DFT results

crystal & space group & system & measured & theory & remark & result \\
\hline
Ge3Si3N8 & Pm & - & - & MACE-MPA-0 (machine-learned potential) & - & volume 12 Å³ per atom \\
Bi2RuFeO6 & P4/mmm & - & - & LDA+U & - & magnetic moment 0.6 μB per atom \\
CoAuGeSi & Pmn21 & -2.4% biaxial strain in the (010) plane & - & PBEsol & - & lattice constant a 3.486 Å; lattice constant b 5.641 Å; lattice constant c 5.836 Å; density 10.32 g/cm³; mean distance to the nearest neighbour 2.360 Å; shortest distance from Au to its first shell of neighbours 2.367 Å \\
GeSi2O6 & C222 & (001) in-plane biaxial strain of -0.8% & - & PBE & - & mean in-plane stress, positive in tension -0.783 GPa \\
InGaZnO4 & R3m & - & - & PBE & - & formation energy -1.6 eV per atom \\
HfTa3C4 & Pm-3m & - & - & PBE & doubtful: it includes the strain energy of another functional's geometry & formation energy -0.7 eV per atom \\
WSeTe & P-6m2 & - & - & revTPSS & doubtful: it includes the strain energy of another functional's geometry & formation energy -0.3 eV per atom \\
dolomite-type MgB2SnO6 & - & - & volume = 9.55 Å³/atom (diffraction) & PBE & - & volume 10 Å³ per atom \\